Q: What does DFT-HSE06 give for AgCNS (space group R3m)?
A: The calculated band gap is 3.40 eV.
When AgCNS (C2/c) is measured, the band gap is 3.4 eV (powder, nanostructure, diffuse reflectance).

Q: What does evGW0@r²SCAN give for TiSi2C3 (space group P3m1) (at 10 GPa)?
A: The calculated band gap is 1.77 eV.

Task: estimate the TM result for Ti4GaO2S (space group P-6m2).
Answer: calculated band gap 0.00 eV

Task: estimate the DFT-HSE06 result for SrAlInSnO6 (space group R3) (+2% biaxial strain in the (11-20) plane, other dimensions held).
Answer: calculated band gap 4.26 eV

Task: estimate the DD-r²SCANH result for ordered Mg0.5Cd0.5Se (space group P-4m2).
Answer: calculated band gap 2.96 eV

Task: estimate the DFT-r2SCAN result for HfNbP (space group P-62m).
Answer: calculated band gap 0.00 eV

Q: What does DFT-HSE06 give for Sn2As2STe4 (space group P-3m1)?
A: The calculated band gap is 0.49 eV.

Q: What does DFT-HSE06 give for Ba3As2P4N8O6 (space group P-1)?
A: The calculated band gap is 5.35 eV.

Q: What does DFT-HSE06 give for HfAuAg2 (space group I4/mmm)?
A: The calculated band gap is 0.00 eV.

Task: estimate the DFT-HSE06 result for ordered ZnSe0.5Te0.5 (space group P-4m2) (+1.5% uniaxial strain along [001]).
Answer: calculated band gap 1.92 eV
Measurements on unstrained ZnSe0.5Te0.5 (alloy, F-43m) find a band gap of 2.12 eV.

Q: What does GAM give for HfReSn2S8 (space group C2/m)?
A: The calculated band gap is 0.00 eV.

Q: What does DFT-PBEsol give for Mn2GaSi (space group Cmmm)?
A: The calculated band gap is 0.00 eV.

Task: estimate the SOGGA result for Ca2MgPd2 (space group C2/m).
Answer: calculated band gap 0.00 eV

Q: What does MS2 give for WVS3Se (space group P3m1) (+1.5% biaxial strain in the (0001) plane, other dimensions held)?
A: The calculated band gap is 0.00 eV.

Q: What does DFT-r2SCAN give for SrZn2InSi (space group I4mm)?
A: The calculated band gap is 0.00 eV.

Q: What does DFT-PBEsol give for L12 TiIr3 (space group Pm-3m) (+1% biaxial strain in the (001) plane)?
A: The calculated band gap is 0.00 eV.